First-principles data

Formula & Space group & Functional & Computed E$_{g}$^dir [eV] & experiment \\
\hline
YLuAl2O6 & P-3m1, no. 164 & RPBE & 3.908 & - \\
HfZrGe$_{2}$O$_{8}$ & I-4, tetragonal & HSE06@PBE & 6.029 & - \\
Tl2TeO3 & C2/m & HSE06@PBE & 3.164 & - \\
ZnSnO$_{3}$ & R32, rhombohedral & HSE06+D3(BJ) & 3.009 & ZnSnO3 (R-3): band gap 3.7 eV (powder, optical absorption) \\